crystal, symmetry, system, functional, remark, result, experiment
O3-NaRhO2, R-3m, +0.75% biaxial strain in the (0001) plane, r2SCAN meta-GGA, -, calculated minimum direct band gap 1.871 eV, "unstrained NaRhO2 (R-3m): band gap 1.8 eV (298 K, UV-vis diffuse reflectance)"
Al6Sb5As, Pm, +1.5% uniaxial strain along [100], PET-MAD-S 1.6 (machine-learned potential), -, strain energy 1.615 meV per atom; uniaxial stress σ (positive in tension) 1.184 GPa, -
InGa₃Al₂Sb₆, P3m1, -, SCAN, -, calculated band-gap energy 0.00 eV, -
HfSi, Cmmm, -, DFT (PBEsol), without LO-TO splitting, highest phonon wavenumber at q = 0 (without LO–TO splitting) 318 cm-1, -
InB5N6, P-62m, -, rev-vdW-DF2, -, electron band mass 0.98 m_e, -
WMo3SSe7, -, sheet, LAK, -, electron band mass 0.47 m_e, -
MoW3, Fm-3m, on the lattice of TaW3, RPBE, "doubtful: the k-mesh, or the interpolation on it, may be too coarse", DOS at EF 0.550 states/eV per atom; mean Fermi velocity ⟨vF⟩ 4.577 10⁵ m/s, -
Cd₅HgS₆, P3m1, -, HSE06@PBE, -, calculated band-gap energy 1.62 eV, -
WVO₄, Cmmm, "+1% uniaxial deformation along [010], cell otherwise fixed", DFT (PBE), -, magnetization M 0.36 μ_B/atom, -
KCrO₂, C2/m, -, PBEsol+U, -, magnetization M 0.00 μ_B/atom, -
ZrTaSi₂, Pmm2, -, DFT (PBE), -, formation energy per atom -0.36 eV per atom, -
Ga5P2AsSb2, Cm, "-4.5% uniaxial strain along [001], other dimensions held", DFT (PBEsol), -, strain energy 22.11 meV per atom; uniaxial stress σ (positive in tension) -6.622 GPa, -
VCrB₇C, Pm, -, MACE-MPA-0 (machine-learned potential), -, bulk modulus B0 295 GPa, -
Au₃InBi, P2/m, (001)-plane biaxial strain: -2%, DFT (PBEsol), doubtful, strain energy 3.396 meV per atom, -
tausonite (SrTiO₃), -, "-4.5% (001) biaxial strain, out-of-plane dimension fixed", DFT (PBE), -, strain energy 75.69 meV per atom; mean in-plane stress σ∥ (positive = tensile) -24.47 GPa, -
HgS, P6₃mc, (0001)-plane biaxial strain: +0.75%, WC, -, volume 26.2 Å³/atom, unstrained HgS (F-43m): volume 25.05 Å³/atom (diffraction)
FeNiB, Ima2, at 4 GPa, DFT (PBEsol), -, unit-cell parameter a 4.172 Å; lattice parameter b 4.977 Å; unit-cell edge length c 4.950 Å; density 8.100 g/cc; mean nearest-neighbour (NN) spacing 2.107 Å; min. B–1NN distance 2.086 Å, -
fcc Fe, -, -, DFT (PBEsol), not the ground state, magnetization M 0.89 μ_B/atom, "Fe (fcc, Fm-3m): saturation moment per atom 2.5 μB (film, metastable fcc, epitaxial, high-spin, lattice constant 3.65 A)"
Y₂Zn₁₇, R3̄m, uniaxial strain ∥ [0001]: -1.2%, DFT (PBEsol), -, unit-cell parameter a 8.833 Å; unit-cell edge length c 12.73 Å; density 7.469 g/cc; mean nearest-neighbour (NN) spacing 2.567 Å; min. Y–1NN distance 3.010 Å; longest center-to-vertex distance in the Y coordination polyhedron 3.359 Å, "unstrained Y2Zn17 (R-3m): a = 8.971, c = 13.139 Å (single crystal, single-crystal diffraction)"
CoPdNi₂, Pmm2, -, DFT (PBEsol), -, volume 11.6 Å³/atom, -
GeC₂O₆, C222, -, r2SCAN meta-GGA, doubtful, directionally averaged hole effective mass (harmonic mean) 2.406 m_e, -
TiMoS₃, P2₁/m, (001)-plane biaxial strain: -1.5%, r2SCAN meta-GGA, -, unit-cell parameter a 6.045 Å; lattice parameter b 3.236 Å; unit-cell edge length c 8.805 Å; density 4.796 g/cc; mean nearest-neighbour (NN) spacing 2.385 Å; min. Mo–1NN distance 2.339 Å, -
L10 TiGa, -, -, DFT (PBEsol), -, volume 15.1 Å³/atom, -
ZnS, P63mc, -, DFT (PBEsol), -, unit-cell parameter a 3.788 Å; unit-cell edge length c 49.52 Å; density 4.206 g/cc; mean nearest-neighbour (NN) spacing 2.320 Å; min. S–1NN distance 2.319 Å; longest center-to-vertex distance in the S coordination polyhedron 2.325 Å, "a = 3.82, c = 50.08 Å (16-layer polytype, diffraction); ZnS (phase not stated): density 3980 kg/m³, or 3.98 g/cm³ (298 K)"